At the optB88-vdW level, a two-dimensional structure of GST124 (GeSb2Te4) in R3m (thickness 1 layer) (remark: doubtful) shows an electron affinity χ of 5.08 eV. According to PBE+D4, a neutral vacancy on the Se sublattice (site 4 of 5) in Ga3In5Se5S3 in P1 (relative to the pure elements, supercell of 32 atoms) (remark: doubtful: it includes the strain energy of another functional's geometry) has an E_form of 2.38 eV. At the DFT-PBEsol level, CdHgTe2 in P-4m2 shows a mass density of 6.850 g/cm³, a mean nearest-neighbour distance of 2.815 angstrom, a mean Cd–neighbor distance (4 nearest neighbors) of 2.813 angstrom and a mean Hg–neighbor distance (4 nearest neighbors) of 2.822 angstrom. According to HSE06@PBE, a N-for-O substitution (site 3 of 4) in zinc metasilicate (ZnSiO3) in Imm2 (1 of 30 replaced) has a computed energy gap between occupied and unoccupied states of 2.588 eV, a net spin magnetization integrated over the cell of 1 μ_B and a maximum local spin moment of 0.252 μ_B. As measured, Fe2TeO6 (P42/mnm) has a = 4.601, c = 9.081 Å (powder, diffraction). According to DFT-PBEsol, inverse trirutile iron tellurate has a length of lattice vector a of 4.429 angstrom, a c lattice constant of 8.976 angstrom, a mass density of 6.324 g/cm³, a mean nearest-neighbour distance of 1.896 angstrom and a mean Te–neighbor distance (6 nearest neighbors) of 1.998 angstrom. At the DFT-PBE level, a (100) thin film of lithium iron arsenide (LiFeAs) (thickness ≈ 8 Å, Na substituted for the outermost Li) shows a workfunction of 3.23 eV. At the PET-OMat-S (machine-learned potential) level, In2Sb2SeTe5 in Cm shows a bulk elastic modulus of 12 GPa. According to PBEsol+D3, the ordered In0.5Ga0.5Sb(11-20) surface in P3m1 (9.1 Å thin film) has an electron affinity χ of 3.72 eV. As measured, In2Te5 (phase not stated) has a formation enthalpy of -45.8 kcal/mol (298 K). According to MACE-MPA-0 (machine-learned potential), diindium pentatelluride (In2Te5) in I4/m has a ΔH_f of -0.25 eV/atom. According to r²SCAN+D3(BJ), a Ge-for-Sb substitution in La2Sb in I4/mmm (25% Ge doping, +1.6% biaxial strain in the (001) plane) has an average DOS within approximately ±0.4 eV of the Fermi level of 1.058 states/eV per atom. At the PBE+D3(BJ) level, Pt2SnSSe5 in Cm (remark: doubtful) shows an average DOS within approximately ±0.2 eV of the Fermi level of 0.081 states/eV per atom. According to HSE06@PBE, the Li2HCl(10-10) surface in R-3m (4.8 Å thin film) has a computed minimum direct energy gap of 4.839 eV. According to DFT-PBEsol, a vanadium-for-Hf substitution in Zr2TiHfO8 in I-42m (1 of 5 replaced) has a net spin magnetization integrated over the cell of 1 μ_B and a maximum local spin moment of 0.863 μ_B. At the DFT-PBE level, substitutional Al in hcp indium in P63/mmc (1 of 36 replaced) shows a length of lattice vector a of 3.381 angstrom, a c lattice constant of 5.527 angstrom, a ⟨d⟩ from the doped site to its 12 NNs of 3.312 angstrom and a ΔV_atom/V_atom of -1.015 %. According to DFT-r2SCAN, the SnSi2(100) surface in Imma (H-capped slab of thickness 6.1 Å) has a surface energy γ relative to the bulk crystal and gas-phase H2 of 0.149 J m⁻². At the MS2 level, r-BN in R3m shows an electron effective mass m* of 0.50 m_e. According to DFT-PBEsol, a Sn-for-In substitution in Al2In2S5O in C2 (dopant: Sn, 25%) has a length of lattice vector a of 10.76 angstrom, a b-axis lattice constant of 6.179 angstrom, a c lattice constant of 6.413 angstrom, a ⟨d⟩ from the doped site to its 6 NNs of 2.626 angstrom and a ΔV_atom/V_atom of 1.358 %. At the DFT (LDA) level, a neutral Al interstitial in dhcp Al in P63/mmc (48-atom cell) (remark: doubtful) shows an average DOS within approximately ±0.4 eV of the Fermi level of 0.445 states/eV per atom. At the DFT-r2SCAN level, a neutral Pb-on-Se antisite in rock-salt PbSe in Fm-3m (32-atom cell, Pb-rich) shows an E_form of 1.51 eV. At the DFT (LDA) level, W substituting for Ta in Ta2O5 in Cmmm (1 in 8) (remark: doubtful) shows a substitutional energy of 2.99 eV. At the DFT (LDA) level, Ni3S4 in I41/amd shows an average DOS within approximately ±0.4 eV of the Fermi level of 0.630 states/eV per atom. According to revPBE, the zinc-blende boron phosphide(110) surface (14.4 Å thin film) (remark: doubtful: it includes the strain energy of another functional's geometry) has an E_surf of 1.84 J m⁻². At the HSEsol level, the beta-stannous fluoride(001) surface in P212121 (16.3 Å thin film) shows a computed energy band gap of 4.26 eV. According to PBE0@PBE, the ZnK4As2(11-20) surface in R-3m (14.2 Å thin film) has an electron affinity χ of 2.01 eV.